Calculated properties

Task: estimate the GGA-PBE result for GeSi2N4 (P2_1/m, no. 11) (remark: doubtful: it includes the strain energy of another functional's geometry).
Answer: formation energy -0.71 eV per atom

Task: estimate the SevenNet-0 (machine-learned potential) result for substitutional Mo on the Hf site in HfTa2C3 (I4/mmm, no. 139) (1 in 5).
Answer: substitution energy E_sub 2.32 eV

Task: estimate the GGA-PBEsol result for a (11-20)-oriented CuPt-ordered GaAlAs2 surface (R3m, no. 160) (10.1 Å film).
Answer: E_vac − E_VBM 5.16 eV

Q: What does WC give for Si6GeC5 (P31m, no. 157)?
A: The calculated largest Eg near the Fermi energy is 1.475 eV and the calculated gap between the highest occupied and lowest unoccupied levels is 1.475 eV.

Q: What does GGA-PBE give for a neutral O vacancy defect (next to 2 Al and 2 Y) in YAlO3 (R32, no. 155) (40-atom cell)?
A: The average nearest-neighbor outward relaxation at the defect site is -0.060 Å and the maximum host-atom displacement is 0.134 Å.

Task: estimate the rev-vdW-DF2 result for I substituting for Te in a sheet of HfSiTe (under +0.5% of biaxial strain in its plane, 1 in 8) (remark: doubtful).
Answer: E_vac − EF 4.64 eV

Q: What does GGA-PBEsol give for a (100)-oriented beta-LiGaO2 surface (5.4 Å film)?
A: The specific surface energy is 1.04 J/m².

As measured, Y2O3 (cubic, Ia-3) has a formation enthalpy of -455.4 kcal/mol (298 K).
Task: estimate the r²SCAN result for Y2O3 (P2_1/m, no. 11).
Answer: formation energy -3.86 eV per atom

Task: estimate the GGA-PBEsol result for Y8BiSb3S6 (P-6m2, no. 187).
Answer: formation energy -1.54 eV per atom

Q: What does HSE give for a neutral Be vacancy defect (next to 1 Se and 3 Te) in Be2Zn3Se2Te3 (Cm, no. 8) (30-atom cell) (remark: doubtful: the moment doesn't fit the electron count, so bands are partly filled on this k-mesh)?
A: The calculated largest Eg near the Fermi energy is 1.441 eV, the calculated gap between the highest occupied and lowest unoccupied levels is 0.000 eV, the M_tot per cell is 0.993 Bohr magnetons and the max. atomic spin moment ms is 0.130 Bohr magnetons.

Task: estimate the rev-vdW-DF2 result for the (11-20) surface of wurtzite SiGe (P63mc) (3.9 Å film, hydrogen-capped).
Answer: conduction band minimum below the vacuum level 2.61 eV

Task: estimate the MS2 result for substitutional C on the P site (next to 6 Al) in ScAl2P3 (P-6m2, no. 187) (1 in 12) (remark: doubtful: it includes the strain energy of another functional's geometry).
Answer: substitution energy E_sub 2.98 eV

Task: estimate the SCAN result for NbMoS4 (P-6m2, no. 187) (under +3% of biaxial strain in the (0001) plane) (remark: doubtful).
Answer: electronic density of states near the Fermi level (within about 0.4 eV) 0.365 states/eV per atom

Q: What does PBE+D3(BJ) give for an isolated sheet of InGaSe2 (R3m, no. 160) (3 layers)?
A: The average distance from each atom to its closest neighbor is 2.571 Å, the vertical height h between the lowest and highest atoms is 21.38 Å and the average interlayer spacing is 8.131 Å.

Task: estimate the GGA-PBE result for a (100)-oriented In2GaAs3 surface (I-4m2, no. 119) (8.4 Å film).
Answer: conduction band minimum below the vacuum level 3.98 eV

Q: What does GGA-PBEsol give for a (010)-oriented AuCu4Al5 surface (Cm, no. 8) (6.2 Å film)?
A: The E_vac − EF is 4.78 eV.

Task: estimate the GGA-PBE result for a (11-20)-oriented TlIn2P3 surface (P3m1, no. 156) (6.3 Å film).
Answer: conduction band minimum below the vacuum level 4.38 eV

Q: What does GGA-PBE give for a (110)-oriented GeSi3 surface (Pmn2_1, no. 31) (10.4 Å film, hydrogen-capped) (remark: doubtful: it includes the strain energy of another functional's geometry)?
A: The excess energy per unit surface area vs. the bulk and free H2 molecules is 0.294 J/m².

Q: What does LDA give for a sheet of InGaO2 (R3m) (2 layers) (remark: doubtful)?
A: The conduction band minimum below the vacuum level is 5.73 eV.

Task: estimate the GGA-PBEsol result for a (10-10)-oriented Al2Cu surface (P-3m1, no. 164) (14.7 Å film) (remark: doubtful).
Answer: electronic density of states near the Fermi level (within about 0.2 eV) 0.371 states/eV per atom

When VC (Fm-3m) is measured, the volume is 9.14 Å³/atom (diffraction).
Task: estimate the MACE-MPA-0 (machine-learned potential) result for VC (P-6m2, no. 187).
Answer: atomic volume 9.4 Å3/atom

Measurements on Ge2SSe (alloy, Pnma) find an ionisation energy of 5.6 eV (XPS).
Task: estimate the LDA result for a sheet of Ge2SSe (P21/m) (3 layers).
Answer: E_vac − E_VBM 4.63 eV

Task: estimate the LDA result for a (100)-oriented TaW surface (Cmmm, no. 65) (8.0 Å film).
Answer: average distance from each atom to its closest neighbor 2.646 Å, slab thickness between the outermost nuclei 6.207 Å and separation of the closest pair of atoms 2.586 Å

In the lab, WSSe (alloy, P63/mmc) shows an optical gap of 1.77 eV (1 layer, micro-photoluminescence peak).
Q: What does PBE+D3(BJ) give for a sheet of WSSe (P-3m1) (2 layers)?
A: The calculated Eg^dir is 1.790 eV.